Computed values

formula; space group; system; functional; cell volume per atom [Å³ per atom]; lab value
Ba2BiSbS6; Fm-3m; -; LDA; 26.2; -
vanadium thallium manganese oxide V4TlMn3O12; Im-3; -; PBE+U; 10.8; -
fluorite-type NiSi2; -; under 8 GPa pressure; PET-MAD-S 1.6 (machine-learned potential); 12.4; NiSi2 (Fm-3m) at ambient pressure: volume = 13.17 Å³/atom (diffraction)
epsilon-FeSi-type NiSi; -; -; PBEsol; 11.2; NiSi (Pnma): volume = 12.15 Å³/atom (diffraction)
InGaSeTe; P-6m2; -; PBE+D3(BJ); 29.6; -
potassium mercury oxide K2HgO2; I4/mmm; +1% uniaxial deformation along [110]; PBE+SOC; 21.3; unstrained K2HgO2 (I4/mmm): volume = 21.42 Å³/atom (diffraction)
VReS2Te2; P-6m2; at 1 GPa; rev-vdW-DF2; 20.8; -
NbSiC2; P3m1; -1% equibiaxial strain in (0001); PET-OMAD-S (machine-learned potential); 12.0; -
Al3PAs2; P3m1; -; GFN1-xTB (tight binding); 21.5; -
Ag2Cu2Al intermetallic; R3m; +1.2% uniaxial deformation along [0001]; PBEsol; 14.4; -
LaTeCl; P4/nmm; -3.6% uniaxial deformation along [110]; PBEsol+D3; 26.8; -
B2 CoFe; Pm-3m; -; PBEsol; 11.0; volume = 11.66 Å³/atom (diffraction)
K2GeO3; C2/c; -; PBE; 19.8; -
lithium tungsten nickel oxide Li2WNi3O8; P6_3mc; -; PBE+U; 10.3; -
indium gallium zinc oxide InGaZnO4; R3m; +1% equibiaxial strain in (0001); CHGNet 0.3.0 (machine-learned potential); 12.3; -
lead tin oxide Pb3SnO4; Pm; -1% equibiaxial strain in (001); LDA; 17.3; -
ordered Cd0.25Hg0.75Se; P-43m; -; LDA; 28.0; -
pyrophanite (MnTiO3); R-3; +2% uniaxial strain along [0001]; MACE-MPA-0 (machine-learned potential); 11.5; unstrained MnTiO3 (R-3): volume = 10.89 Å³/atom (diffraction)
ZrSiO4; P2; -; rigid-ion Morse (force field); 17.0; ZrSiO4 (I41/amd): volume = 10.95 Å³/atom (diffraction)
Cs2HF; R-3m; -1.2% uniaxial strain along [0001]; PET-OMAD-S+D3(BJ) (machine-learned potential); 26.6; -
lanthanum cobalt silver silicide LaCoAgSi2; I-4m2; -; PET-OMat-S (machine-learned potential); 18.0; -
manganese iron tantalum oxide Mn2FeTa2O8; C2/c; -; PBE+U; 12.1; -
GeSn4S2Te3; I4mm; under 1 GPa pressure; SevenNet-l3i5 (machine-learned potential); 28.4; -
Ge2Si; Imm2; under 8 GPa pressure; PBEsol; 19.9; -
Ti2TaNbCo8 intermetallic; R3m; under 2.5 GPa pressure; PBEsol; 11.9; -
magnesium cadmium telluride MgCd5Te6; P3m1; -; PET-MAD-S 1.6 (machine-learned potential); 35.0; -
vanadium iron cobalt germanide VFeCoGe; F-43m; -1.5% uniaxial deformation along [111]; PET-OMat-S (machine-learned potential); 11.8; -
TaNb3N4; P-6m2; +0.75% uniaxial strain along [0001]; PBEsol; 10.7; -
rutile-type MgF2; -; initial symmetry Pnnm; TPSS; 11.1; volume = 10.88 Å³/atom (diffraction)
zirconium niobium chromium nitride ZrNbCrN3; Imm2; -; PBEsol; 10.3; -
trigonal Te; -; -; SCAN; 33.7; volume = 33.94 Å³/atom (diffraction)
yttrium scandium nitride YSc2N3; P-3m1; +1.6% uniaxial deformation along [1-100]; PBEsol; 12.3; -